Calculated properties

Mg2CdZn2Te5 (I-4m2) | AM05+U | hole mass (harmonic mean over directions): 0.310 m_e
ZrAuAl (No. 216) | WC | electron effective mass: 0.30 m_e
CoPt4Cd (No. 123) | r²SCAN | volume: 15.1 Å³/atom
Ag2HgSiS4 (No. 121) | PBEsol (remark: doubtful) | static dielectric constant: 13.9
Mg6In2O (P4/mmm) | MACE-MPA-0 (machine-learned potential) | elastic constant C44: 26.21 GPa | Poisson's ratio (Hill average): 0.309 | longitudinal speed of sound in a polycrystal: 4.400 km/s | transverse speed of sound in a polycrystal: 2.312 km/s | elastic Debye temperature: 286.1 K
ScGeTe3 (No. 162) | SCAN+rVV10 | volume: 31.2 Å³/atom
TaVSi4 (No. 8) | PBEsol (remark: without LO-TO splitting) | highest zone-center phonon: 412 cm-1
ZnO (No. 160) | r²SCAN (remark: without LO-TO splitting) | highest zone-center phonon: 557 cm-1 [experiment: ZnO (P63mc): highest zone-centre phonon 551.7 cm⁻¹ (single crystal, 10 K, inelastic neutron scattering)]
TiSnPtS6 (No. 146), -2.4% biaxial strain in the (0001) plane | SevenNet-0+D3(BJ) (machine-learned potential) (remark: doubtful: it relaxed to a cell whose proportions differ from the given one's by over 8%) | lowest optical phonon at the zone centre (negative if imaginary): 55.71 cm⁻¹
Ti2TaS5Se (P3m1), at 1.5 GPa | rVV10 (remark: without LO-TO splitting) | highest zone-center phonon: 381 cm-1
MgPb3S2Se2 (No. 25) | PBEsol (remark: without LO-TO splitting) | highest zone-center phonon: 207 cm-1
cubic Laves phase SrPd2 | PBEsol | formation energy: -0.62 eV/atom
Ir5Ni (No. 123) | HSE06 | volume: 13.4 Å³/atom
C16 Zr2Ni | r²SCAN | density: 7.296 g/cm³ | mean distance to the nearest neighbour: 2.708 Å | lattice constant a: 6.471 Å | lattice constant c: 5.242 Å | mean distance from the Zr site to its 15 nearest neighbours: 3.153 Å [experiment: density 7.234 g/cm³ (single crystal, 293 K), a = 6.483, c = 5.267 Å (CuAl2 (C16) type, 298 K)]
Ca3Pt4Zn (I4/mmm) | PET-OMAD-S (machine-learned potential) (remark: without LO-TO splitting) | highest zone-center phonon: 271 cm-1
BaCaBiTaO6 (No. 8), on the lattice of BaSrBiTaO6 | SevenNet-0 (machine-learned potential) (remark: without LO-TO splitting) | highest zone-center phonon: 711 cm-1
MoRu3Al2 (P4/mmm) | PET-OMAD-S (machine-learned potential) | volume: 13.6 Å³/atom
PdSeO3 (No. 11), -1.6% biaxial strain in the (001) plane | rVV10 | lowest optical phonon at the zone centre (negative if imaginary): 96.07 cm⁻¹
LuHfSbO6 (P312) | r²SCAN+D3(BJ) | static dielectric constant: 15.0
Li6AgAuO2 (No. 187) | SevenNet-0 (machine-learned potential) | formation energy: -0.92 eV/atom
KNa3N4Cl2 (Cm) | PET-MAD-S 1.6 (machine-learned potential) | transverse speed of sound in a polycrystal: 2.653 km/s | elastic Debye temperature: 331.7 K
Ca3MgTe4 (Pm-3m) | PBEsol | electron effective mass: 0.11 m_e
ordered Hf0.5Ti0.5B2 (No. 47) | optB88-vdW (remark: doubtful: it includes the strain energy of another functional's geometry) | formation energy: -1.03 eV/atom
IrCu (No. 221) | HSE12 (remark: without LO-TO splitting) | highest zone-center phonon: 259 cm-1